First-principles data

rev-vdW-DF2 run on LaWN3 (Pmc2_1, orthorhombic) finished: calculated band gap = 0.43 eV [observed: LaWN3 (R3c): band gap = 1.2 eV (powder)]
LDA run on Rh5Mg (Cmmm, orthorhombic) finished: average volume per atom = 13.6 A^3/atom